DFT results

With HSE, we obtain for Ag2SiTe3 (space group Imm2, No. 44) a theoretical band gap of 0.0 eV. Calculations on Y2CoCrO6 (space group R-3, No. 148) with r²SCAN (remark: doubtful) yield a formation energy of -2.8 eV per atom. Calculations on K2TlPO4 (space group Imm2) (+1.5% biaxial strain in the (001) plane) with r2SCAN+D3(BJ) yield an electron effective mass of 0.95 electron masses. Calculations on YNiIn (space group P-62m, No. 189) (+2% biaxial strain in the (10-10) plane) with GGA-PBEsol yield a theoretical band gap of 0.0 eV. With r2SCAN+rVV10, we obtain for W2Mo2SSe7 (space group P3m1) (+1.5% biaxial strain in the (0001) plane, other dimensions held) a hole mass (harmonic mean over directions) of 1.045 m_e, an energy relative to the unstrained cell of 6.454 meV/atom and a mean in-plane stress, positive in tension of 3.442 GPa. With SCAN, we obtain for LaCuGe (space group P-6m2, No. 187) a volume of 22 Å³ per atom. With GGA-PBEsol, we obtain for D019 MoCo3 (-2% uniaxial strain along [1-100]) a lattice constant a of 4.973 Å, a lattice constant c of 4.046 Å, a density of 10.31 g/cm³, a mean distance to the nearest neighbour of 2.435 Å, a shortest distance from Mo to its first shell of neighbours of 2.487 Å and a longest distance from Mo to its first shell of neighbours of 2.538 Å. In experiments on unstrained MoCo3 (κ, MgCd3 type, P63/mmc), a = 5.13, c = 4.119 Å. Calculations on ordered Cs2Cd0.5Zn0.5Sn (space group C2/m, No. 12) with MACE-MPA-0 (machine-learned potential) (remark: doubtful: it relaxed to a cell whose proportions differ from the given one's by over 8%) yield a bulk modulus of 13 GPa. With r²SCAN, we obtain for HfMn2Ni9 (space group I4/mmm, No. 139) (I4/mmm order with 56% unlike pairs) a formation energy of -0.3 eV per atom. Calculations on Ga2O3 (space group Cmcm) (on the lattice of Al2O3) with r²SCAN yield a mean distance to the nearest neighbour of 1.904 Å and a mean distance from the Ga site to its 6 nearest neighbours of 1.949 Å. With mBEEF, we obtain for Ac2HfN2Te2 (space group I4/mmm) a theoretical smallest direct gap of 1.288 eV. Calculations on NiPd7B4 (space group Cm, No. 8) (-2.4% uniaxial strain along [001]) with r²SCAN yield a lattice constant a of 9.380 Å, a lattice constant b of 6.326 Å, a lattice constant c of 6.665 Å, a density of 9.544 g/cm³, a mean distance to the nearest neighbour of 2.054 Å and a shortest distance from Ni to its first shell of neighbours of 1.977 Å. Calculations on MoH3F3 (space group R3m, No. 160) (at 12 GPa) with HSE06+D3 yield a theoretical band gap of 4.4 eV. With GGA-PBEsol, we obtain for Eu3ScPt4 (space group P4/mmm, No. 123) a formation energy of -1.0 eV per atom. Calculations on SrCaOsH6 (space group F-43m, No. 216) with RPA@r2SCAN yield a formation energy of -0.6 eV per atom. With r2SCAN+D3(BJ), we obtain for Zr2SnS6 (space group P-3m1) a volume of 23 Å³ per atom. With HSE, we obtain for orthorhombic CaZrO3 (space group Pnma, No. 62) (-0.8% uniaxial strain along [010]) an onset of strong absorption (10 per μm) of 5.936 eV, a reflectance at 589 nm of 11.29 %, a refractive index at 589 nm of 2.012, an extinction coefficient at 589 nm of 0.000, a refractive index at 193 nm of 2.803 and an extinction coefficient at 193 nm of 0.449. Experiment gives unstrained CaZrO3 (orthorhombic perovskite, Pnma) a refractive index of 2.05 (at 589 nm, least principal value). Calculations on RuZn7 (space group Fm-3m) (+1% uniaxial strain along [001]) with r²SCAN yield a density of states within about 0.2 eV of the Fermi level of 0.467 states/eV per atom and a uniaxial stress, positive in tension of 1.097 GPa. With MACE-MPA-0+D3(BJ) (machine-learned potential), we obtain for C20H17N3O3 (space group P1, No. 1) (at 1 GPa) a volume of 10 Å³ per atom. Experimentally, C20H17N3O3 (P1) at ambient pressure has a volume of 10.45 Å³/atom (293 K, diffraction). Calculations on Ba2CuO2F2 (space group I4/mmm, No. 139) with SevenNet-l3i5 (machine-learned potential) yield a formation energy of -2.6 eV per atom. Calculations on Mn2Ru3Pt2Ni3 (space group P4/mmm, No. 123) with GGA-PBEsol yield a density of 12.94 g/cm³, a mean distance to the nearest neighbour of 2.550 Å, a lattice constant a of 2.627 Å, a lattice constant c of 18.21 Å and a mean distance from the Ru site to its 12 nearest neighbours of 2.617 Å. Calculations on MnAsS4 (space group C2/m) (spins up-up-down) with OFR2 yield a theoretical band gap of 0.0 eV. Calculations on Cd2Hg4S3Se3 (space group Cm, No. 8) (-0.8% biaxial strain in the (100) plane) with PET-MAD-S 1.6 (machine-learned potential) yield an energy relative to the unstrained cell of 0.392 meV/atom and a mean in-plane stress, positive in tension of -0.277 GPa. Calculations on InCrFBrCl (space group Pmm2, No. 25) (spins alternating (001) planes) with GGA-PBEsol yield a magnetic moment of 0.0 μB per atom.